CdZn₂HgSe₃Te in Cm, #8, ordering with Cm symmetry, 67% of pairs unlike by hybrid DFT (HSE06) -> volume per atom 27.5 Å³ per atom
In₃GaP₃As in Amm2, #38 by PET-OMat-S (machine-learned potential) -> volume per atom 25.8 Å³ per atom
Ca₄Cu₄TeSSe₄ in P1̄, #2 by DFT (r2SCAN) -> volume per atom 22.5 Å³ per atom
W₉Cu in Cmmm, #65 by DFT (r2SCAN) -> volume per atom 15.6 Å³ per atom
NiTi₂S₄ in C2/m, #12 by DFT (PBEsol) -> volume per atom 15.3 Å³ per atom
Mg3LaSc2 in P4/mmm by hybrid DFT (HSE06) -> volume per atom 25.9 Å³ per atom
ZrTiCo2 in Fm-3m, -0.8% biaxial strain in the (111) plane by PET-OMat-S (machine-learned potential) -> volume per atom 14.7 Å³ per atom
MnPtCu₂ in P4/mmm, #123, at 7.5 GPa by DFT (PBEsol) -> volume per atom 12.4 Å³ per atom
Y3Pt2In3 in P-62m by DFT (PBEsol) -> volume per atom 22.6 Å³ per atom
ordered Cd₀.₂₅Mg₀.₇₅O in Pmm2, #25 by MACE-MPA-0 (machine-learned potential) -> volume per atom 13.3 Å³ per atom
Hf₅In₃ in Cmmm, #65 by HISS -> volume per atom 21.8 Å³ per atom
full-Heusler Co₂FeSi, -1.5% strain applied along the [111] axis by DFT (PBEsol) -> volume per atom 10.6 Å³ per atom
Ag₂Cu₅ in I4/mmm, #139, starting from the I4/mmm structure by DFT (r2SCAN) -> volume per atom 13.1 Å³ per atom
Zn₄SnTe₄Se in Cm, #8 by PET-OMat-S+D3(BJ) (machine-learned potential) -> volume per atom 29.4 Å³ per atom
Ta2Mn in I4/mmm by hybrid DFT (HSE06) -> volume per atom 15.5 Å³ per atom
Ag₂InAlSSe₃ in P1, #1 by DFT (r2SCAN) -> volume per atom 25.3 Å³ per atom
Ge₇Si₆C in R3m, #160 by DFT (PBEsol) -> volume per atom 19.9 Å³ per atom
C4H4O2 in P21 by DFT (LDA) -> volume per atom 8.8 Å³ per atom; vs expt.: volume = 10.73 Å³/atom (262 K, diffraction)
tetragonal CHN, at 0.5 GPa by DFT (LDA) -> volume per atom 10.2 Å³ per atom
CaRuPb₂O₆ in R3̄, #148, +1.5% strain applied along the [11̄00] axis by DFT (PBEsol) -> volume per atom 13.6 Å³ per atom
Fe3Ru5 in P2/m by DFT (PBEsol) -> volume per atom 12.3 Å³ per atom
Ag₂AlGaSe₄ in I4̄, #82, +1.6% biaxial strain parallel to (001) by PET-MAD-S 1.6 (machine-learned potential) -> volume per atom 24.9 Å³ per atom
NaO in Cmce, #64 by DFT (PBEsol) -> volume per atom 12.9 Å³ per atom; vs expt.: NaO (P-62m): volume = 12.48 Å³/atom (diffraction)
Si₃Nb₄N₇ in R3̄m, #166, at 6 GPa by PET-OMat-S (machine-learned potential) -> volume per atom 9.9 Å³ per atom
ScGaNb₂O₈ in P1̄, #2 by DFT (PBEsol) -> volume per atom 11.1 Å³ per atom
Nb₅Ir in Cmmm, #65, at 12 GPa by MACE-MPA-0 (machine-learned potential) -> volume per atom 16.7 Å³ per atom
TlInCuCl₂Br₂ in Cmcm, #63 by WC -> volume per atom 25.6 Å³ per atom
H8N2ClF in F-43m by DFT (r2SCAN) -> volume per atom 7.7 Å³ per atom
Sc4InY2N7 in R-3m, at 4.5 GPa by DFT (r2SCAN) -> volume per atom 12.3 Å³ per atom
antiperovskite La₃InN, +4.5% biaxial strain parallel to (001) by PET-OMat-S (machine-learned potential) -> volume per atom 29.0 Å³ per atom; vs expt.: unstrained La3InN (Pm-3m): volume = 26.96 Å³/atom (diffraction)
C₉H₇P₃ in P1̄, #2 by HSE06+D3 -> volume per atom 14.0 Å³ per atom
Cd₂Zn₄S₂TeSe₃ in Cm, #8, -2% strain applied along the [001] axis by Stillinger-Weber (force field) -> volume per atom 24.2 Å³ per atom